Calculated properties

Compound & Space group & Case & Method & Remark & net magnetization [μB per atom] & measured \\
\hline
K$_{2}$PbMnV$_{2}$O$_{8}$ & P$\bar{3}$m1, #164 & - & DFT (PBEsol) & - & 0.4 & - \\
PtCo2Pd & P3m1 & on the lattice of FeCo2Pd & r2SCAN meta-GGA & - & 1.1 & - \\
double perovskite Ba$_{2}$LuRuO$_{6}$ & - & started as R-3 & HSE06 hybrid DFT & not the ground state & 0.3 & - \\
Ni$_{7}$Mg & Fm$\bar{3}$m, #225 & +0.5% biaxial strain in the (001) plane & r2SCAN meta-GGA & doubtful & 0.5 & - \\
SrIrPdO$_{6}$ & P312, #149 & - & vdW-DF-cx & - & 0.3 & - \\
MgMnF$_{6}$ & P312, #149 & - & PBEsol+SOC & - & 0.4 & - \\
VCo$_{2}$Ga & Pm$\bar{3}$m, #221 & - & r2SCAN meta-GGA & - & 0.5 & VCo2Ga (L2_1 cubic full Heusler, Fm-3m): saturation moment per atom 0.4825 μB (0 K, vibrating sample magnetometry) \\
L10 CoPt & P4/mmm, #123 & -1.5% biaxial strain in the (001) plane & DFT-LDA & - & 1.0 & unstrained CoPt (P4/mmm): net moment 1.2 μB/atom \\
BaCr$_{2}$O$_{5}$ & Pmmn, #59 & - & r2SCAN meta-GGA & - & 0.0 & - \\
Sr2CuFeO3Se & P4/nmm & - & HSE06 hybrid DFT & - & 0.6 & - \\
MgVI$_{4}$ & C2/m, #12 & spins up-up-down & HSE06+D3(BJ) & - & 0.2 & - \\
α-Co & P6$_{3}$/mmc, #194 & - & HSE06 hybrid DFT & - & 1.8 & saturation moment per atom 1.71 μB (hcp) \\